First-principles data

formula; space group; case; functional; remark; result; experiment
HfO2: monoclinic HfO2 with 2 N and 1 Si added, and 1 Hf and 1 O removed, structure 5d3e6c; -; -; our DFT code (PBEsol); -; energy relative to the initial configuration -1.06 eV; -
BaPtBe; Cmce; -; r2SCAN+rVV10; -; total magnetic moment per atom 0.00 Bohr magnetons per atom; -
LiSn2N3; Cmc21; -; HSE06; -; theoretical smallest direct gap 1.99 eV; -
IrPTe; Pca2_1; -; HSE06+D3; -; average volume per atom 17.7 Å^3/atom; -
Zr Σ7(21-30) grain boundary with Au and Pd solutes; -; -; VASP (PBEsol); -; "E_GB -0.179 J/m2; grain-boundary segregation energy E_seg -0.947 eV per solute; grain boundary expansion 0.632 Å"; -
ScMoRu2 (331); Fm-3m; -; r2SCAN+rVV10; -; surface energy σ 2.41 J/m2; -
Ba2Ir; I4/mcm; -; PBE; -; formation energy from the elements -0.01 eV atom⁻¹; -
hexagonal La2O2S; P-3m1; -; r2SCAN; -; formation energy from the elements -3.46 eV atom⁻¹; formation enthalpy = -1724 kJ/mol, or -3.573 eV/atom (powder, average of compiled experimental values)
ThRuAl (11-21); P-62m; -; r2SCAN; -; surface energy σ 1.37 J/m2; -
Si: the Si(001) surface with 2 B and 4 H added, structure b34639; -; -; our DFT code (PBEsol); -; energy relative to the initial configuration -3.99 eV; -
Ho2ScNi2; C2/m; -; r2SCAN; 4f moments left out; total magnetic moment per atom 0.00 Bohr magnetons per atom; -
Lu3Zr7Pt6; Amm2; -; r2SCAN; -; total magnetic moment per atom 0.00 Bohr magnetons per atom; -
Li4(SO4)S; C2; -; r2SCAN; -; "volumetric mass density 1.98 g/cm³; energy of cohesion 4.18 eV atom⁻¹"; -
NaScGaF7; C2; -; r2SCAN; -; formation energy from the elements -3.47 eV atom⁻¹; -
HF with O=C(O)C(Cl)(Cl)Cl as an additive (temperature 240 °C, pressure 20000 Pa); -; -; PySCF (B3LYP, small basis); the pressure is the additive's, beside 1,000 Pa of HF; "E_TS with helper on nitride -0.42 eV; fractional contribution of the additive to the nitride etch rate 0.83; transition-state energy E_TS for the additive-assisted reaction on oxide 0.03 eV; decimal logarithm of the rate of nitride etching in nm per minute -1.53; common logarithm of the selectivity for the nitride 2.62"; -
NpO3F; Cm; -; r2SCAN+rVV10; -; total magnetic moment per atom 0.00 Bohr magnetons per atom; -
1 µm of AlGaAs2, doped to 1e15 cm⁻³; -; -; VASP (mBJ); -; "breakdown voltage 41.8 V; electron ionization threshold E_th 3.13 eV"; -
Ba2IrH; P3m1; -; r2SCAN; -; formation energy from the elements -0.28 eV atom⁻¹; -
CuAcO2 (100); Pnma; -; r2SCAN+rVV10; -; surface energy σ 0.78 J/m2; -
InPb3; Pm-3m; (111) surface; r2SCAN+rVV10; -; surface energy σ 0.48 J/m2; -
2H-BaCoO3; P6_3/mmc; -; r2SCAN+U; -; formation energy from the elements -1.96 eV atom⁻¹; -
ThPd2Al3 (20-21); P6/mmm; -; r2SCAN+rVV10; -; surface energy σ 1.90 J/m2; -
UCu4Au; F-43m; -; r2SCAN; -; "volumetric mass density 12.64 g/cm³; ΔE vs. competing phases -15 meV/atom; energy of cohesion 4.21 eV atom⁻¹; total density of states (TDOS) at E_F 0.58 per eV per atom"; -
BaCa4Sb3; P-31m; -; PBE; -; formation energy from the elements -1.00 eV atom⁻¹; -